Formula & Space group & Case & Functional & Remark & Result & measured \\
\hline
ZnYScAl & F-43m, no. 216 & - & OFR2 & - & V/N 20.6 Å^3/atom & - \\
D022 VPt3 & I4/mmm & +2% biaxial strain in the (100) plane & r2SCAN meta-GGA & without LO-TO splitting & highest optical phonon frequency at Γ 180 cm-1 & - \\
Sc2ZrN2 & Immm, no. 71 & - & HSE06 hybrid DFT & - & V/N 14.0 Å^3/atom & - \\
hexagonal zinc telluride & P63mc, no. 186 & - & MACE-MPA-0 (machine-learned potential) & - & V/N 29.9 Å^3/atom & volume = 27.59 Å³/atom (diffraction) \\
GaO & I4/mmm & - & r2SCAN meta-GGA & - & V/N 13.7 Å^3/atom & - \\
Sn6S5Se & P-3m1, no. 164 & - & MACE-MPA-0 (machine-learned potential) & - & Hill shear modulus 20.47 GPa; aggregate Young's modulus Y (VRH) 54.69 GPa; C11 81.39 GPa; C12 37.08 GPa; C13 47.79 GPa; C33 71.65 GPa & - \\
Be2CuAlTe4 & I-42m, no. 121 & at 1.5 GPa & PET-OMat-S (machine-learned potential) & without LO-TO splitting & highest optical phonon frequency at Γ 476 cm-1 & - \\
Pt3IrSi2 & P-4m2, no. 115 & - & GGA-PBEsol & without LO-TO splitting & highest optical phonon frequency at Γ 434 cm-1 & - \\
AlPGeS & P3m1, no. 156 & - & rVV10 & - & mh* (harmonic average over directions) 0.367 m_e; Hill shear modulus 22.74 GPa; aggregate Young's modulus Y (VRH) 56.78 GPa; C11 124.2 GPa; C12 28.26 GPa & - \\
ordered Mg0.5Cd0.5Se0.25Te0.75 & Amm2, no. 38 & - & PET-MAD-S 1.6 (machine-learned potential) & - & Hill shear modulus 12.99 GPa; aggregate Young's modulus Y (VRH) 35.06 GPa; Voigt-Reuss-Hill Poisson ratio ν_VRH 0.349; polycrystalline longitudinal sound velocity 3.464 km s⁻¹; aggregate shear-wave velocity VS 1.666 km s⁻¹; Debye temperature from elastic constants 174.6 K & - \\
Hf3Se & Cmcm, no. 63 & on the lattice of Ti3Se & DFT-LDA & - & electronic DOS in a window of about ±0.2 eV centered on the Fermi energy 0.424 states/eV per atom & - \\
BaLaCu2As2 & P-3m1, no. 164 & - & r2SCAN meta-GGA & - & phonon-limited in-plane resistivity ρab at 300 K 68.35 micro-ohm cm; ρph(300 K) along c 922.4 micro-ohm cm; electron-phonon coupling strength λ 0.455; mean free path le of conduction electrons at 300 K 3.256 nm & - \\